* herzenbergite (SSn): GGA-PBEsol (remark: doubtful: it relaxed to a cell whose proportions differ from the given one's by over 8%) volume 23.3 Å³/atom; vs measured: volume = 24.19 Å³/atom (diffraction)
* ZnAl2SnP4 (I-42m), on the lattice of ZnAl2SnAs4: HSE06 theoretical band gap 1.95 eV
* Cs₂KLaI₆ (cesium potassium lanthanum iodide) (Fm3̄m): GGA-PBEsol mean electronic relative permittivity 3.262, long-wavelength refractive index (mean over directions) 1.806, birefringence (extraordinary less ordinary index) 0.000
* BiBrCaS₂ (C2/m): r²SCAN mean electronic relative permittivity 5.628, long-wavelength refractive index (mean over directions) 2.372